Calculated properties

formula, space group, case, expt., theory, mean atomic volume [Å3/atom]
Si5C, I-4m2, -, -, r²SCAN, 16.5
Re₃Si₄, "I4/mmm, No. 139", -, -, SG4, 13.0
CsLuO₂, "P6₃/mmc, No. 194", -, -, r²SCAN, 17.6
AlB₂P₂As, "I4̄m2, No. 119", +1% isotropic strain within the (001) plane, -, GGA-PBEsol, 15.2
ilmenite MgTiO₃, -, uniaxial [0001] strain of -1.5%, unstrained MgTiO3 (R-3): volume 10.26 Å³/atom (diffraction), PET-MAD-S 1.6 (machine-learned potential), 10.1
Pb₃SeTe₂, "Immm, No. 71", -, -, r²SCAN, 33.1
Cu₇Ge, "Fm3̄m, No. 225", -, -, WC, 11.9
MgCd₂ZnO₄, "Imma, No. 74", -, -, r²SCAN+rVV10, 11.1
LaLuCo2Si2, Imma, -, -, GGA-PBEsol, 17.7
WAlO₄, "Cmmm, No. 65", -, WAlO4 (C2/m): volume 9.78 Å³/atom (diffraction), SCAN, 9.8
CsKHgTe, "F4̄3m, No. 216", -, -, GGA-PBEsol, 38.8
rock-salt CdO, -, -, volume 12.94 Å³/atom (diffraction), r²SCAN+D3(BJ), 12.9